Crystal, Symmetry, Case, expt., Theory, Remark, Result
GeBi2Te4, -, "sheet, biaxial strain ε∥ = +1%", -, GGA-PBE, doubtful, ionization energy 5.22 eV
monoclinic Sr3Mg3N4, #10, "neutral interstitial hydrogen atom (H_i), 30-atom supercell", -, r²SCAN, -, DOS within ~0.4 eV of EF 0.086 states/eV per atom
hexagonal FeNi(11-20) surface, #187, t_film = 5.0 Å, -, PET-OMat-S (machine-learned potential), -, surface energy γ 2.34 J/m^2
orthorhombic Pt2GeSi(100) surface, #31, t_film = 7.2 Å, -, DFT-LDA, -, DOS within ~0.2 eV of EF 0.405 states/eV per atom
tetragonal SnIrO4(110) surface, #109, t_film = 4.6 Å, -, GGA-PBEsol, -, DOS within ~0.2 eV of EF 0.781 states/eV per atom
cubic Ca3CTe, #221, -, -, GGA-PBE, doubtful, bulk modulus 40 GPa
orthorhombic Si3C2Ge, #20, -, -, PET-OMAD-S (machine-learned potential), -, Voigt–Reuss–Hill shear modulus 112.6 GPa; Young's modulus (Voigt–Reuss–Hill average) 269.6 GPa; Poisson's ratio (Voigt–Reuss–Hill average) 0.197; empirically estimated Vickers hardness 17.00 GPa; longitudinal wave velocity of the polycrystalline aggregate 8.880 km/s; transverse sound velocity vt of the polycrystalline aggregate 5.455 km/s
Ag3Pt, Pm-3m, "(111) surface, 9.3 Å film", -, GGA-PBE, doubtful, DOS within ~0.2 eV of EF 0.375 states/eV per atom
YCI, -, sheet, -, revPBE, -, DOS within ~0.4 eV of EF 0.237 states/eV per atom
tetragonal CsRbSe(100) surface, #129, t_film = 8.6 Å, -, HSE06@PBE, -, theoretical smallest direct gap 2.341 eV
InGaN2, -, "(11-20) film, about 8 Å thick (on the ordered crystal's own axes), with Sc for the outermost In", -, GGA-PBEsol, -, electron affinity χ 2.97 eV
trigonal SiC, #156, "nitrogen-on-carbon substitution (N_C) (site 4 of 5), 1/20 substitution", -, GGA-PBEsol, -, substitutional energy -0.57 eV
tetragonal Lu2CdS4, #141, "neutral sulfur antisite on the cadmium site (S_Cd), 28-atom supercell", "undoped Lu2CdS4 (Fd-3m): band gap = 2.5 eV (powder, 300 K, optical)", GGA-PBEsol, -, theoretical maximum gap around the Fermi energy 0.947 eV; theoretical electronic gap between occupied and empty levels 0.947 eV
trigonal InGa3Se2S2, #156, "phosphorus-on-selenium substitution (P_Se) (site 1 of 2), 1/8 substitution", -, PBE+D3(BJ), "doubtful: the moment doesn't fit the electron count, so bands are partly filled on this k-mesh", total magnetic moment per cell 0.556 Bohr magnetons; largest on-site spin moment 0.057 Bohr magnetons
MoSiC2, P-4m2, "B substituting for C, 6.25% B", -, r²SCAN, -, unit cell dimension a 3.143 Å; cell length c 4.796 Å; ⟨d⟩ from the doped site to its 4 NNs 2.070 Å; per-atom volume change ΔV/V0 0.804 %
tetragonal CsTl3Sn2Cl12, #115, -, -, GGA-PBEsol, -, "orientationally averaged electronic relative permittivity εr,∞ 3.739; n_avg (long-wavelength limit, mean over directions) 1.934"